Mn2SeTe (space group C222), +1% uniaxial strain along [001] | MACE-MPA-0+D3(BJ) (machine-learned potential) (remark: doubtful) | volume per atom 28 A^3/atom
MgB2CGe (space group Pmn2_1, orthorhombic) | DFT (PBEsol) | electronic density of states near the Fermi level (within about 0.2 eV) 0.192 states/eV per atom
nickel (Ni) (space group P6/mmm, hexagonal) | MACE-MPA-0 (machine-learned potential) | volume per atom 11 A^3/atom [experiment: Ni (Fm-3m): volume = 10.94 Å³/atom (293 K, diffraction)]
Sn2GeSi (space group R3m), at 0.5 GPa | DFT (PBEsol) | volume per atom 27 A^3/atom
Pb2ScTaO6 (space group P4/mmm), at 2 GPa | DFT (PBE) (remark: doubtful) | hole effective mass (harmonic mean over directions) 0.506 m₀
CoNi2Cu3Sn2 (space group Pm, monoclinic), uniaxial strain ∥ [100]: +3% | DFT (PBEsol) | longest Co–neighbour distance in the first coordination sphere 2.916 Å | average strain perpendicular to the loading direction -0.975 %
HfZrGe2O8 (space group C222, orthorhombic) | DFT (PBE) (remark: doubtful) | hole effective mass (harmonic mean over directions) 5.464 m₀
ZrVTe8 (space group P422), +1% uniaxial strain along [110] | DFT (PBEsol) | volume per atom 29 A^3/atom